Simulation summary

[PBEsol] InNaK2Br4 in P2/m, Tl-on-In substitution (TlIn), 1/4 substitution: theoretical max. energy gap near EF = 2.798 eV, theoretical HOMO-LUMO gap = 2.798 eV
[RS-DDH] Ca3V2O8 in C2/m, Ge substituting for V, 1 in 8 (remark: doubtful): theoretical max. energy gap near EF = 3.095 eV [measured: undoped Ca3V2O8 (R3c): optical gap 3.5 eV (fundamental absorption boundary, optical absorption)]
[LDA] BaSi7P10 in P1, Te-on-P substitution (TeP) (site 3 of 10), 1/20 substitution: theoretical max. energy gap near EF = 0.589 eV, theoretical HOMO-LUMO gap = 0.000 eV
[AM05] MgAg2GaF7 in Imma: theoretical max. energy gap near EF = 1.748 eV, theoretical HOMO-LUMO gap = 1.748 eV
[HSE06] CdMgSSe in P3m1: theoretical max. energy gap near EF = 2.779 eV, theoretical HOMO-LUMO gap = 2.779 eV
[HSE03] BeSrAsH in P4/nmm, neutral interstitial O (O_i), 32-site supercell: theoretical max. energy gap near EF = 1.542 eV, theoretical HOMO-LUMO gap = 1.542 eV
[DD-r2SCANH] YSc6GaN8 in Pmm2, As substituting for N (site 4 of 8), 1 in 16: theoretical max. energy gap near EF = 0.685 eV, theoretical HOMO-LUMO gap = 0.685 eV
[PBEsol+D3(BJ)] silver aluminium selenide in P-4m2, Cd-on-Ag substitution (CdAg), 1/8 substitution: theoretical max. energy gap near EF = 0.532 eV, theoretical HOMO-LUMO gap = 0.000 eV [measured: undoped AgAlSe2 (I-42d): band gap 2.55 eV]
[HSE06] palmierite-type Nb2Ba3O8, Sn-on-Nb substitution (SnNb), 1/4 substitution: theoretical max. energy gap near EF = 4.449 eV, theoretical HOMO-LUMO gap = 0.000 eV, total magnetic moment per cell = 1 μ_B, highest spin magnetic moment among all atomic sites = 0.301 μ_B
[TPSS] Mg15PTe16 in R3m: theoretical max. energy gap near EF = 0.650 eV, theoretical HOMO-LUMO gap = 0.650 eV
[ωB97X] ZnCdGe2As4 in I-4, Si-on-Ge substitution (SiGe) (site 2 of 2), 1/8 substitution: theoretical max. energy gap near EF = 4.660 eV, theoretical HOMO-LUMO gap = 4.660 eV
[RS-DDH] InSiTe3 in P-31m: theoretical max. energy gap near EF = 0.922 eV, theoretical HOMO-LUMO gap = 0.922 eV
[r2SCAN+SOC] Hg2CdS3 in C2: theoretical max. energy gap near EF = 1.667 eV, theoretical HOMO-LUMO gap = 1.667 eV
[HSE06] manganese dicyanamide in P4_2/mnm, O-on-N substitution (ON) (next to 1 C), 1/24 substitution (remark: not the ground state): theoretical max. energy gap near EF = 3.141 eV, theoretical HOMO-LUMO gap = 3.141 eV, highest spin magnetic moment among all atomic sites = 4.444 μ_B
[HISS] orthorhombic lanthanum gallate, Se-on-O substitution (SeO) (site 2 of 2), 1/24 substitution (remark: doubtful: the cells may differ in a second way, such as a distortion that only some of them made, so their differences needn't come from the stated change): theoretical max. energy gap near EF = 5.089 eV, theoretical HOMO-LUMO gap = 5.089 eV [measured: undoped LaGaO3 (Pnma): band gap 4.4 eV]
[DD-r2SCANH] Ga4BAs5 in I-4: theoretical max. energy gap near EF = 1.768 eV, theoretical HOMO-LUMO gap = 1.768 eV